r2SCAN meta-GGA run on TiCoCu [I4mm], at 2.5 GPa finished: length of lattice vector a = 3.053 Å, cell parameter along the c axis = 8.086 Å, calculated density = 7.508 g cm⁻³, average nearest-neighbor distance ⟨dNN⟩ = 2.515 Å, minimum distance from Cu to its nearest neighbors = 2.543 Å, longest Cu–neighbour distance in the first coordination sphere = 2.699 Å
PET-OMat-S (machine-learned potential) run on CaTaNbCo3 [I4/mmm] finished: formation enthalpy = -0.04 eV/atom
PET-OMAD-S (machine-learned potential) run on Ga2Al4N3P3 [Cm], +2% biaxial strain in the (100) plane, other dimensions held finished: energy relative to the unstrained structure = 10.05 meV atom⁻¹, average in-plane stress (tensile positive) = 5.158 GPa
DFT (PBEsol) run on Hf2Ti4NiSb [Pm] finished: average volume per atom = 17.1 Å^3/atom
HSE06 hybrid DFT run on Hf2Zr2Pt3Au [Amm2] finished: theoretical E_gap = 0.00 eV
r2SCAN meta-GGA run on CrRh3 [Pm-3m], +1.2% uniaxial strain along [111] finished: DOS near EF (about ±0.2 eV) = 1.004 states/eV per atom, mean magnitude of the group velocity on the Fermi surface = 5.010 10⁵ m/s, spin polarization near the Fermi level = 23.60 %, largest local spin magnetic moment μ_spin = 2.914 μ_B, energy relative to the unstrained structure = 2.526 meV atom⁻¹, uniaxial stress σ (positive in tension) = 5.018 GPa
PET-OMat-S (machine-learned potential) run on HfTa2VO8 [C222] (remark: without LO-TO splitting) finished: highest-frequency Γ mode without LO–TO splitting = 848 1/cm
r2SCAN meta-GGA run on Mn2Co2Al7 [C2/m], +2% biaxial strain in the (001) plane finished: length of lattice vector a = 6.345 Å, lattice parameter b = 7.863 Å, cell parameter along the c axis = 6.376 Å, calculated density = 4.491 g cm⁻³, average nearest-neighbor distance ⟨dNN⟩ = 2.467 Å, minimum distance from Al to its nearest neighbors = 2.446 Å
HSE06 hybrid DFT run on Y3ScPt4Ag4 [Cm], +1.2% uniaxial strain along [100] finished: average volume per atom = 20.0 Å^3/atom
HSE06+D3(BJ) run on C6H6N4O2 [P-1], +2% biaxial strain in the (100) plane finished: theoretical Eg^dir = 3.983 eV
HSE06+D3 run on HfZrSn2S8 [P2/m] finished: theoretical E_gap = 1.07 eV
HSE06 hybrid DFT run on K4Li2AlGaP4 [I222] finished: theoretical Eg^dir = 2.615 eV
rVV10 run on Si4H8N2S2 [C2/c] finished: theoretical Eg^dir = 3.201 eV
HSE12 run on TaTiN [P4/nmm] finished: theoretical E_gap = 0.00 eV
HSE06+D3 run on C4H5N3O2 [P1], at 1 GPa finished: average volume per atom = 9.0 Å^3/atom [expt.: C4H5N3O2 (P1) at ambient pressure: volume = 9.69 Å³/atom (105 K, diffraction)]
r2SCAN meta-GGA run on KYbSe2 [P63/mmc] finished: bulk modulus = 42 GPa
AM05 run on Ta3B2 [P4/mbm] finished: DOS near EF (about ±0.2 eV) = 0.262 states/eV per atom
PET-OMat-S (machine-learned potential) run on Rb3TcH6 [Fm-3m] finished: formation enthalpy = -0.07 eV/atom
DFT (PBEsol) run on Cr3FeS4 [I-42m] (remark: doubtful) finished: DOS near EF (about ±0.2 eV) = 0.698 states/eV per atom, spin polarization near the Fermi level = 82.45 %, largest local spin magnetic moment μ_spin = 2.997 μ_B
vdW-DF3-opt2 run on C10H2Br2O2S2 [C2/c] finished: me* = 3.84 mₑ
PET-OMAD-S (machine-learned potential) run on VPO5 [C2/c] finished: isotropic shear modulus μ (Hill approximation) = 49.71 GPa, polycrystalline Young's modulus (Hill) = 122.5 GPa, energy difference ΔE with respect to the P4/nmm phase = 40.29 meV atom⁻¹, VRH Poisson's ratio = 0.232, vL (polycrystal) = 6.543 km/s, aggregate shear-wave velocity VS = 3.863 km/s
DFT (PBEsol) run on TaIr3Ga2 [P4/mmm], at 5 GPa finished: average volume per atom = 14.1 Å^3/atom
HSE06 hybrid DFT run on NaVBr6 [F-43m] finished: theoretical E_gap = 1.17 eV
r2SCAN meta-GGA run on L12 YPt3 finished: DOS near EF (about ±0.2 eV) = 0.702 states/eV per atom
DFT-LDA run on BaNiGe2 [Cmcm], on the lattice of BaNiSn2 finished: DOS near EF (about ±0.2 eV) = 0.736 states/eV per atom
r2SCAN meta-GGA run on CaMgTi4O10 [Amm2], +1% uniaxial strain along [001] finished: theoretical E_gap = 3.20 eV
DFT (PBEsol) run on V3SbRh12 [Im-3m] finished: DOS near EF (about ±0.4 eV) = 0.783 states/eV per atom
rev-vdW-DF2 run on MoReTe4 [P21/m] finished: DOS near EF (about ±0.4 eV) = 0.456 states/eV per atom
DFT (PBEsol) run on Zn2Si2PSb2As [P1] finished: average volume per atom = 23.4 Å^3/atom
r2SCAN meta-GGA run on Cr2Se2ClI [Pmm2], +3% biaxial strain in the (001) plane finished: total magnetic moment per atom = 1.00 μB per atom
HSE06 hybrid DFT run on Ag4Au5Zn [P2/m] finished: average volume per atom = 17.3 Å^3/atom
optB88-vdW run on 1T-PtS2 [P-3m1], +2.25% shear strain between [11-20] and [0001] finished: energy relative to the unstrained structure = 0.757 meV atom⁻¹, shearing stress (τ) = 0.563 GPa